Simulation summary

compound & symmetry & system & method & result & experiment \\
\hline
CuZr2N3 & R3m & - & r2SCAN meta-GGA & K0 196 GPa & - \\
NiCoS2 & P3m1 & - & r2SCAN+rVV10 & formation energy per atom -0.38 eV per atom & - \\
ZnSnAs2 & R3m & start: HSE06 & G0W0@HSE06 with spin-orbit coupling & class margin from G₀W₀ quasiparticle energies 0.12 eV; E_inv (G0W0, negative for inverted bands) -0.12 eV; lasting inversion energy from one-shot GW -0.12 eV & - \\
La2MoO6 & P-3 & - & r2SCAN meta-GGA & mean atomic volume 12.6 Å^3/atom & La2MoO6 (I-42m): volume 14.85 Å³/atom (diffraction) \\
Ca3Be2Si3 & Cmcm & - & GGA-PBEsol & magnetic moment 0.00 Bohr magnetons per atom & - \\
Ta24Os5Au3 & Im-3 & (321) surface & r2SCAN meta-GGA & γ_surf 3.07 J/m² & - \\
AlPO4 & I-42m & - & DD-r2SCANH & computed electronic band gap 9.43 eV & AlPO4 (phase not stated): optical gap 8.1 eV \\
La2InGaO6 & P21/m & NSP calculation & r2SCAN+U & mean atomic volume 13.0 Å^3/atom & - \\
CmPS3 & P21/c & - & r2SCAN+rVV10 & mean atomic volume 24.5 Å^3/atom & - \\
FeSiP3O11 & R-3c & - & r2SCAN+U & G 40 GPa; tensile modulus 95 GPa & - \\
Ca5(BO3)3F & Cm & - & the RPA on the bulk modulus (on r2SCAN's orbitals) & bulk modulus K calculated within the RPA 97 GPa & - \\
CrF3 & Pnma & - & r2SCAN+U & formation energy per atom -3.04 eV per atom & CrF3 (R-3c): formation enthalpy -277 kcal/mol (298 K) \\